SrGa2O4 (P21/c)
functional: r2SCAN0
calculated band gap: 6.13 eV
lab value: SrGa2O4 (phase not stated): optical gap 4.7 eV (optical absorption)

iseite (Mn₂Mo₃O₈)
functional: DFT (PBEsol)
a: 5.757 angstrom
c: 10.078 angstrom
lab value: a = 5.797 Å (Zn2Mo3O8 type, hexagonal)

NaAlGe (P4/nmm)
functional: MS2
vL: 4.67 km s⁻¹
shear wave velocity: 2.61 km s⁻¹
Debye temperature θD: 309 K

Ba₂GdInTe₅ (Cmc2₁)
functional: PBE+D3
formation energy: -1.32 eV atom⁻¹

FePS3 (C2/m), on the r2SCAN+rVV10 structure
functional: CAM-B3LYP
calculated band gap: 5.61 eV

rock-salt LiCl (Fm3̄m)
functional: BEEF-vdW
bulk elastic modulus: 32 GPa
lab value: bulk modulus 29.7 GPa (ultrasonic)

NaCl-type YbSe
functional: vdW-DF-cx
a: 5.754 angstrom
lab value: a = 5.933 Å (B1)

spinel ZnFe₂O₄ (Fd3̄m)
functional: DFT (r2SCAN)
a: 8.423 angstrom
lab value: a = 8.441 Å

KB₆ (Pm3̄m)
functional: DFT (r2SCAN)
cell volume per atom: 10.7 Å^3/atom

C40 TaSi₂ (P6₄22)
functional: DFT (r2SCAN)
formation energy: -0.46 eV atom⁻¹
lab value: formation enthalpy -119.2 kJ/mol, or -0.4118 eV/atom (298 K)

CsCl-type CsI (Pm3̄m)
functional: BLYP
low-frequency dielectric constant: 12.2
lab value: static permittivity 6.59

KCu4AsS4 (P21)
functional: DFT (LDA)
calculated minimum vertical gap between the valence and conduction bands: 1.01 eV

KIO4 (I41/a)
functional: hybrid DFT (HSE06)
calculated minimum vertical gap between the valence and conduction bands: 4.61 eV

calcite-type MgCO₃
functional: r2SCAN+D3
low-frequency dielectric constant: 6.4
lab value: static permittivity 8.1 (298 K)

Cs₂HgSe₂ (Pbam)
functional: vdW-DF3-opt2
formation energy: -0.90 eV atom⁻¹

C15 LaRu2 (Fd-3m)
functional: BEEF-vdW
a: 7.749 angstrom
lab value: a = 7.702 Å (experimental value quoted from Compton and Matthias)

orthorhombic VIr
functional: hybrid DFT (HSE06)
V spin moment: 0.81 μB

A15 Ti₃Ir (Pm3̄n)
functional: vdW-DF3-opt2
net magnetic moment μ: 0.00 Bohr magnetons per atom

MnWO4 (P2/c)
functional: RPBE
remark: the highest polar mode's
transverse optical phonon frequency at the Γ point: 785 cm⁻¹

B1 CdO
functional: BLYP
transverse optical phonon frequency at the Γ point: 204 cm⁻¹
lab value: zone-centre TO phonon 32.5 meV

Ce₃Al (P6₃/mmc)
functional: MS2
net magnetic moment μ: 0.76 Bohr magnetons per atom

NaSc(SeO3)2 (Pnma)
functional: revTPSS
a: 12.826 angstrom
cell length b: 5.530 angstrom
c: 8.241 angstrom
lab value: a = 12.807, b = 5.465, c = 8.141 Å (298 K, diffraction, on the paper's own axes)

fluorite-type CoSi₂
functional: BEEF-vdW
cell volume per atom: 12.8 Å^3/atom
lab value: volume 12.87 Å³/atom (diffraction)

rock-salt YbTe
functional: SCAN
a: 6.235 angstrom
lab value: a = 6.353 Å (NaCl type)

LiGaS2 (Pna21), on the r2SCAN structure
functional: G₀W₀@HSE06
calculated band gap: 5.11 eV
lab value: band gap 3.93 eV (300 K, optical absorption)

rock-salt EuS (Fm-3m)
functional: DFT (r2SCAN)
vL: 4.26 km s⁻¹
shear wave velocity: 2.61 km s⁻¹
Debye temperature θD: 287 K
lab value: Debye temperature 262 K (cubic)

rock-salt LaS
functional: r2SCAN0
transverse optical phonon frequency at the Γ point: 267 cm⁻¹

LiNbO3-type LiTaO₃, r²SCAN-relaxed geometry
functional: HSE06 with spin-orbit coupling
calculated minimum vertical gap between the valence and conduction bands: 5.33 eV
lab value: smallest direct gap 4.9 eV (298 K)

corundum-type Co₄Nb₂O₉
functional: HSE06+D3
remark: D3 may have made this false; in its own antiferromagnetic order
net magnetic moment μ: 0.00 Bohr magnetons per atom

chalcopyrite ZnSiAs₂ (I4̄2d)
functional: r2SCAN+rVV10
low-frequency dielectric constant: 12.5

sinoite (Si₂ON₂)
functional: HSEsol
calculated band gap: 6.55 eV

rock-salt KCl (Fm-3m)
functional: hybrid DFT (HSE06)
ω_max(Γ) with LO-TO splitting: 203 cm⁻¹
longitudinal-optical (LO) phonon frequency at the Brillouin zone center: 203 cm⁻¹
lab value: zone-centre LO phonon 214 cm⁻¹ (infrared reflectivity oscillator fit)